At the SevenNet-0 (machine-learned potential) level, ordered In₀.₂₅Ga₀.₂₅Al₀.₅Sb (space group I-42m, tetragonal) shows a formation energy of -0.16 eV per atom.
According to DFT-LDA, a (110) film of AlAs (about 12 Å thick, with Sb for the outermost As) has an electron affinity of 4.48 eV.
At the SevenNet-l3i5+D3(BJ) (machine-learned potential) level, tetragonal gamma-LiAlO₂ shows a volume of 10.5 Å³ per atom. Measurements on LiAlO2 (P41212) find a volume of 10.52 Å³/atom (diffraction).
At the DFT (PBE) level, the Se(Sb) defect in CuAu-ordered GaSb₀.₅As₀.₅ (1 in 8) (remark: doubtful) shows a substitution energy of -0.33 eV.
According to HSEsol, the Pb(Ge) defect (site 1 of 2) in ordered Si₀.₅Ge₀.₅ (space group P6₃mc, hexagonal) (1 in 16) has a calculated widest gap near the Fermi level of 0.559 eV and a calculated gap between filled and empty levels of 0.559 eV. As measured, Si0.5Ge0.5 (alloy, amorphous) has an optical gap of 1.45 eV (film, hydrogenated a-Si,Ge:H, about 50 at.% Ge, glow discharge, Tauc plot).
According to PET-OMat-S (machine-learned potential), the Liᵢ[0] defect in diamond cubic Si (32-atom cell, from the pure elements) has a formation energy of 0.26 eV.
According to DFT (PBE), a sheet of Hf2Zr2TeSe3S4 has a mean distance to the nearest neighbour of 2.606 Å, a height between the outermost atoms of 3.507 Å, a lattice constant a of 7.486 Å, a lattice constant b of 7.493 Å, a mean distance from S to its 3 nearest neighbours of 2.560 Å and a mean distance from Te to its 3 nearest neighbours of 2.924 Å.
At the r²SCAN+D3(BJ) level, the (11-20) surface of CsSbF6 (space group R-3) (11.3 Å film) shows an ionization potential of 9.98 eV.
According to DFT (PBEsol), Zn substituting for Ga (next to 8 Ga and 4 Ta) in TaNbGa6 (space group P4/mmm) (1 in 24) has a substitution energy of -0.06 eV.
According to DFT (PBE), skutterudite CoAs₃ has a lattice constant a of 8.267 Å. Measurements on it find a = 8.206 Å (skutterudite, 298 K).
According to HSE03, the (11-20) facet of ordered Mg₀.₅Zn₀.₅O (space group P3m1, trigonal) (8.2 Å film) has a calculated smallest direct gap of 3.371 eV. Measurements on Mg0.5Zn0.5O (alloy, P63mc) find a band gap of 4.5 eV (film).
According to DFT (PBE), ordered GaP₀.₂₅As₀.₅Sb₀.₂₅ (space group P-42m, tetragonal) has a bulk modulus of 58 GPa.
At the DFT-LDA level, the Li(Cu) defect (next to 9 Cu and 3 Ni) in NiAgCu₂ (space group P2₁/m, monoclinic) (25% Li) shows a density of states within about 0.4 eV of the Fermi level of 0.558 states/eV per atom.
According to DFT (PBEsol), the (001) surface of SrPtIn2 (space group Cmcm) (4.0 Å film) (remark: doubtful: it includes the strain energy of another functional's geometry) has a surface energy of 1.11 J/m².
According to AM05, the Ge(Te)[0] defect (site 2 of 2) in Ge₇SeTe₆ (space group R3, rhombohedral) (28-atom cell, from the pure elements) (remark: doubtful: it includes the strain energy of another functional's geometry) has a formation energy of 1.47 eV.
According to GW (G0W0@PBE), Sr2ZrTiO6 (space group P4/m) has a calculated band gap of 3.95 eV.